DFT results

AgPbAsS3 (space group P21/c) | HSE12 | calculated smallest direct gap 2.318 eV
monoclinic Pb4SnSe4Te (010) surface (space group Cm), 8.7 Å film | HSE06 hybrid DFT | calculated smallest direct gap 1.457 eV; vs experiment: bulk Pb4SnSe4Te (alloy, Fm-3m): band gap 0.14 eV (300 K, handbook value)
IrSiTe (space group P21/c) | HSE06 hybrid DFT | calculated smallest direct gap 1.783 eV
monoclinic Pb3S2Se (010) surface (space group P2_1/m), 9.0 Å film | WC (remark: doubtful: the cells may differ in a second way, such as a distortion that only some of them made, so their differences needn't come from the stated change) | calculated smallest direct gap 0.912 eV
InGa4NAs4 (space group Cm), (010) surface, 3.9 Å film | HSE06 hybrid DFT | calculated smallest direct gap 2.606 eV
CsKNa2Te2 (space group P-3m1) | r2SCAN meta-GGA | calculated smallest direct gap 2.549 eV
monoclinic Bi2InS4I (010) surface (space group C2/m), 5.9 Å film | HISS+SOC | calculated smallest direct gap 1.606 eV
orthorhombic LiCaAs (001) surface (space group Pnma), 3.9 Å film | DFT (PBEsol) | calculated smallest direct gap 0.961 eV
Cs5CuBi2 (space group R-3m), (11-20) surface, 6.4 Å film | HISS+SOC (remark: doubtful: the gap is so narrow that the bands may be crossed or inverted) | calculated smallest direct gap 0.134 eV
Cd3ZnS4 (space group R3m), (11-20) surface, 10.1 Å film | HSE06 hybrid DFT | calculated smallest direct gap 2.698 eV
monoclinic InGa2Te3 (space group Cm) | HLE16 | calculated smallest direct gap 1.328 eV
rhombohedral barium bismuthate | HSE06 hybrid DFT | calculated smallest direct gap 1.839 eV
orthorhombic Al5P3Sb2 (100) surface (space group Imm2), 8.1 Å film | HSE06 hybrid DFT | calculated smallest direct gap 1.810 eV
CaBiO2I (space group Cmcm), (110) surface, 15.7 Å film | r²SCAN+rVV10 | calculated smallest direct gap 3.406 eV
monoclinic Li3TaO4 (lithium orthotantalate) (space group C2/m), (010) surface plane, 4.6 Å film | HISS+SOC | calculated smallest direct gap 3.272 eV; vs experiment: bulk Li3TaO4 (alloy, Fm-3m): smallest direct gap 4.95 eV (diffuse reflectance)
orthorhombic GaVO4 (gallium vanadate) (space group Cmcm), (110) surface plane, 4.6 Å film | HSE06 hybrid DFT | calculated smallest direct gap 4.027 eV